First-principles data

Sc2ZrN2 (Immm) | r²SCAN+rVV10 | mean atomic volume 14.1 Å3/atom
InLaS2 (R-3m) | DFT-r2SCAN | mean atomic volume 29.1 Å3/atom
TiSnSiGeO7 (P1) | DFT-HSE06 | mean atomic volume 12.2 Å3/atom
ordered In0.5Ga0.5P0.5Sb0.5 (P222_1) | DFT-PBEsol | mean atomic volume 26.8 Å3/atom
ScInAl2N4 (R-3m), at 7.5 GPa | DFT-r2SCAN | mean atomic volume 9.8 Å3/atom
ordered Mg0.5Hg0.25Zn0.25Se (R3m) | PET-MAD-S 1.6 (machine-learned potential) | mean atomic volume 26.3 Å3/atom
hexagonal-diamond Ge (P6_3/mmc), +1.5% strain applied along the [1-100] axis | DFT-PBEsol | mean atomic volume 23.0 Å3/atom [experimental value: unstrained Ge (Fd-3m): volume = 22.64 Å³/atom (298 K, diffraction)]
In2CuAgTe4 (I-42m), -1% (001) biaxial strain | DFT-PBEsol | mean atomic volume 31.0 Å3/atom
Zn2Rh2CaB (P4/mmm) | DFT-HSE06 | mean atomic volume 15.9 Å3/atom
CoRu3Sn8 (P422) | MACE-MPA-0 (machine-learned potential) | mean atomic volume 19.5 Å3/atom
Cu2Ti (P6/mmm) | optB88-vdW | mean atomic volume 13.2 Å3/atom
CuMoNb2 (P4/mmm) | AM05 | mean atomic volume 15.6 Å3/atom